First-principles data

We ran r2SCAN on a (001)-oriented cubic PdSi surface (space group P2_13) (t_film = 7.2 Å) and found that its WF is 4.63 eV. We ran LDA on a (10-10)-oriented 1T-NiTe2 surface (space group P-3m1) (t_film = 10.0 Å) and found that its WF is 4.98 eV. In the lab, NiTe2 (P-3m1) shows a work function of 4.5 eV (single crystal, (0001) face, 300 K, low-energy cutoff in two-photon photoemission). When a 2D form of rhombohedral GaSbSe2Te (space group R3m) (2-layer stack) is calculated with PBEsol+D3 (remark: doubtful), the WF is 4.27 eV. When a (110) film of InN (about 8 Å thick, with Y for the outermost In) is calculated with RPBE, the WF is 2.68 eV. When a (010)-oriented orthorhombic BTi surface (space group Pnma) (t_film = 4.6 Å) is calculated with PBE, the WF is 3.79 eV. When a (001)-oriented orthorhombic Au2Pd surface (space group Cmcm) (t_film = 4.1 Å) is calculated with PBE, the WF is 5.33 eV. We ran PBEsol on the (001) surface of CoB (space group Pnma) (3.9 Å film) and found that its WF is 5.35 eV. We ran PBE on the (100) surface of IrCo6 (space group C2/m) (4.1 Å film) and found that its WF is 4.27 eV. We ran vdW-DF-C09 on a (100)-oriented tetragonal BaNi2P2 surface (space group I4/mmm) (t_film = 4.0 Å) and found that its WF is 4.43 eV. We ran PBE on a (100)-oriented marcasite-type NiSb2 surface (t_film = 7.8 Å) and found that its WF is 4.44 eV. We ran LDA on a (010)-oriented orthorhombic GeSiTi surface (space group Fdd2) (t_film = 8.5 Å) and found that its WF is 4.06 eV. When a (11-20)-oriented hexagonal CoPd surface (space group P-6m2) (t_film = 6.6 Å) is calculated with PBE, the WF is 4.39 eV.